Calculations on the Sn$_{3}$Au$_{2}$ (10-11) surface in No. 167 (11.7 Å thin film) with TM yield a density of states within about 0.2 eV of the Fermi level of 0.466 states/eV per atom.
Measurements on V2Ni3O8 (Cmce) find an ordered moment of 2.4 μB (single crystal, for Ni, 0.1 K, single-crystal neutron diffraction). With PBEsol+U, we obtain for kagome-staircase V$_{2}$Ni$_{3}$O$_{8}$ a largest spin moment on one atom of 1.692 μB.
Calculations on the (101) surface of Hf4CoBi2 in I4/mcm (11.5 Å film) with vdW-DF3-opt2 yield a calculated band gap of 0.00 eV.
Calculations on AlRh$_{2}$Mo in No. 123 with PBEsol yield an elastic constant C13 of 187.6 GPa, an elastic constant C33 of 363.9 GPa, an elastic constant C44 of 174.0 GPa, a Poisson's ratio (Hill average) of 0.262, a longitudinal speed of sound in a polycrystal of 6.665 km/s and a transverse speed of sound in a polycrystal of 3.787 km/s.
Calculations on the PbZnYb (10-10) surface in No. 186 (16.3 Å thin film) with LDA yield a work function of 4.41 eV.
With HSE06, we obtain for the (11-20) surface of CdHg3Se2Te2 in R3m (4.5 Å film) a calculated band gap of 2.08 eV.
Calculations on the (0001) surface of NpCl3 in P63/m (6.3 Å film) with PBEsol yield an ionization potential of 4.28 eV.
With rev-vdW-DF2, we obtain for a neutral vacant Se site in ordered GaTe$_{0.5}$Se$_{0.5}$ in No. 187 (supercell of 32 atoms) (remark: doubtful: the cell, or its vacuum, may be too small for this result) a mean outward shift of the defect site's first shell of neighbours of 0.424 Å and a largest shift of a host atom of 0.821 Å.
Calculations on the (010) surface of NiAgIn2 in Imm2 (10.8 Å film) with HISS yield a calculated band gap of 0.00 eV.
With vdW-DF3-opt2, we obtain for a neutral Ni-on-Ru antisite in RuNiCu2Al4 in Amm2 (32-atom cell) a density of states within about 0.4 eV of the Fermi level of 0.330 states/eV per atom.
With HSE06, we obtain for the NiMgO$_{3}$ (0001) surface in No. 148 (18.0 Å thin film) (remark: doubtful: the cell may not be fully relaxed) a calculated band gap of 2.71 eV.
With PBEsol, we obtain for the Mo$_{3}$V$_{8}$ (110) surface in No. 12 (7.9 Å thin film) a work function of 4.11 eV.
With HSE06, we obtain for Mo$_{2}$C in No. 58 a density of states within about 0.2 eV of the Fermi level of 0.457 states/eV per atom.
Calculations on neutral P on the Ga site (site 1 of 5) in AlGa$_{5}$NP$_{5}$ in No. 6 (supercell of 24 atoms) with r2SCAN yield a largest shift of a host atom of 0.246 Å.
In the lab, BiIn (P4/nmm) shows a volume of 29.88 Å³/atom (diffraction). With PET-MAD-S 1.6 (machine-learned potential), we obtain for BiIn in No. 186 a volume of 38.5 Å³/atom.
Calculations on La$_{5}$Ca in No. 123 with HSEsol yield a calculated band gap of 0.00 eV.
With AM05, we obtain for a Cd substitutional on Zn in ZnCaF$_{5}$ in No. 15 (site fraction 1/4) a density of states within about 0.4 eV of the Fermi level of 0.960 states/eV per atom.
With r2SCAN+SOC, we obtain for a neutral vacant Mg site in AgMgBa in No. 139 (30 atoms per supercell, pure elements as reference) (remark: doubtful: it includes the strain energy of another functional's geometry) a formation energy of 0.85 eV.
With LDA+SOC, we obtain for Fe3As in P63/mmc a density of states within about 0.2 eV of the Fermi level of 0.989 states/eV per atom, a largest spin moment on one atom of 2.300 μB and a largest orbital moment on one atom, in size of 0.058 μB.
Calculations on the SnRuCa (100) surface in No. 129 (9.0 Å thin film) with r2SCAN yield a surface energy of 1.23 J/m2.
Calculations on a Zn substitutional on In (11-fold site) in In$_{3}$Cu$_{2}$ in No. 164 (site fraction 1/18) with r2SCAN yield a lattice constant a of 4.493 Å, a lattice constant c of 5.407 Å, a mean distance from the doped site to its 11 nearest neighbours of 2.886 Å and a change in volume per atom of -1.834 %.
With r2SCAN, we obtain for TlCrC2O6 in R-3 a lattice constant a of 4.775 Å and a lattice constant c of 19.28 Å.
With PBEsol, we obtain for a neutral Sc vacancy (14-fold site) in Sc5Ge2Te2 in Cmce (36-atom cell, from the pure elements) a formation energy of 1.78 eV.
Calculations on a Hg substitutional on Al (next to 8 Al and 4 W) in Al$_{5}$RuW$_{2}$ in No. 123 (site fraction 1/20) with r2SCAN yield a lattice constant a of 3.824 Å, a lattice constant c of 8.184 Å, a mean distance from the doped site to its 12 nearest neighbours of 2.851 Å and a change in volume per atom of 1.192 %.